Calculated properties

Crystal	Symmetry	System	Method	Remark	Result	experimental value
hexagonal ScSn₃(0001) slab	P6₃/mmc, No. 194	11.3 Å film	DFT-LDA	-	near-Fermi-level density of states (DOS, window half-width ≈ 0.2 eV) 0.709 states/eV per atom	-
triclinic Al₃GaP₃As	P1, No. 1	-	r2SCAN meta-GGA	-	lattice parameter a 3.895 Å; unit-cell parameter b 6.750 Å; lattice parameter c 7.500 Å; theoretical density 3.139 g/cm3; mean NN distance 2.379 Å; average bond length from Al to its 4 closest atoms 2.390 Å	-
TiMoS4	P-6m2	As substituting for S (next to 3 Ti), 1 in 16	DFT-LDA	doubtful: it includes the strain energy of another functional's geometry	substitution energy 2.26 eV	-
orthorhombic Ba₂PdO₃(100) slab	Immm, No. 71	3.9 Å film	DFT (PBE)	-	mean NN distance 2.213 Å; z_max − z_min of the slab's atomic positions 2.660 Å; shortest interatomic distance 2.082 Å	-
MoSi2-type Au₂Al(110) slab	I4/mmm, No. 139	9.4 Å film	DFT (PBE)	-	near-Fermi-level density of states (DOS, window half-width ≈ 0.2 eV) 0.249 states/eV per atom	-
orthorhombic CoNiSi₂(110) slab	Pmc2₁, No. 26	8.2 Å film	DFT (PBEsol)	-	vacuum work function 4.54 eV	-
spinel Sn3N4	Fd-3m	neutral Sn vacancy (6-fold site), 28-atom cell	DFT (PBE)	-	mean radial displacement of the defect's first coordination shell (positive outward) 0.159 Å; greatest distance moved by any host atom 0.169 Å	-
monoclinic Al₂GeSiO₇(010) slab	Cm, No. 8	11.8 Å film	DFT (PBEsol)	-	ionization potential 7.13 eV	-
beta-TaNO	P2₁/c, No. 14	-	PBE0@PBE	-	theoretical minimum direct energy gap 4.197 eV	smallest direct gap = 2.67 eV (powder, optical)
rhombohedral Ti₃HfCN₃	R3m, No. 160	neutral antisite titanium on the hafnium sublattice, 32-atom cell	DFT (PBE)	-	near-Fermi-level density of states (DOS, window half-width ≈ 0.4 eV) 0.372 states/eV per atom	-
trigonal TiPt₂S₂Se₄	P3m1, No. 156	-	r2SCAN meta-GGA	-	near-Fermi-level density of states (DOS, window half-width ≈ 0.4 eV) 0.231 states/eV per atom	-
trigonal ordered Cd₀.₂₅Zn₀.₇₅O(112̄0) slab	P3m1, No. 156	8.2 Å film	PBE+D3(BJ)	doubtful: it includes the strain energy of another functional's geometry	surface energy γ 1.02 J/m²	-
trigonal Cd₄Hg₂Se₅S	P3m1, No. 156	-	Stillinger-Weber (force field)	-	atomic volume 27.3 Å³/atom	-
trigonal SnSSe	P3m1, No. 156	-	r2SCAN+D3(BJ)	-	theoretical energy gap 0.89 eV	SnSSe (alloy, P-3m1): band gap = 1.59 eV (nanostructure, diffuse reflectance)
monoclinic Y₂Sc₂AlN₅	Cm, No. 8	neutral vacant nitrogen site (next to 2 Al, 3 Sc and 1 Y), 30-atom cell	optB86b-vdW	-	theoretical widest gap in the density of states around E_F 0.574 eV; theoretical occupied-unoccupied gap 0.000 eV	-
cubic Ta₂NbIr(110) slab	Fm3̄m, No. 225	6.8 Å film	DFT (PBEsol)	-	vacuum work function 4.63 eV	-
SiGe5N8	Pm	Ce substituting for Ge (site 5 of 5), 1 in 10	DFT (PBEsol)	doubtful	lattice parameter c 7.978 Å	-
rhombohedral TiNbCN	R3m, No. 160	neutral vacant nitrogen site, 28-atom cell	DFT (PBEsol)	-	mean radial displacement of the defect's first coordination shell (positive outward) 0.070 Å; greatest distance moved by any host atom 0.093 Å	-
rhombohedral AgCuAl₂	R3m, No. 160	substitutional gold impurity at the copper site, 25% Au	PBE+D3	-	near-Fermi-level density of states (DOS, window half-width ≈ 0.4 eV) 0.318 states/eV per atom	-
TiIrSi2	Pmc21	(010) surface, 9.3 Å film	r2SCAN meta-GGA	-	mean NN distance 2.390 Å; z_max − z_min of the slab's atomic positions 8.743 Å; shortest interatomic distance 2.304 Å	-
Ta₂WS₆	-	sheet	DFT (PBEsol)	-	mean NN distance 2.420 Å; thickness between the outermost atoms 3.106 Å; lattice parameter a 5.638 Å; average bond length from W to its 6 closest atoms 2.411 Å; average bond length from Ta to its 6 closest atoms 2.452 Å	-
orthorhombic MgSiO₃(001) slab	Pnma, No. 62	9.7 Å film	HSE06@PBE	-	theoretical energy gap 5.19 eV	bulk MgSiO3 (enstatite, Pbca): band gap = 8.8 eV (300 K, normal-incidence specular reflectance)
monoclinic CdBiO₂Br	P2₁/m, No. 11	neutral interstitial cadmium, 30-atom cell	HSE06 hybrid DFT	-	theoretical occupied-unoccupied gap 1.711 eV	-
InGa2Bi3	P3m1	-	SCAN	-	near-Fermi-level density of states (DOS, window half-width ≈ 0.4 eV) 0.160 states/eV per atom	-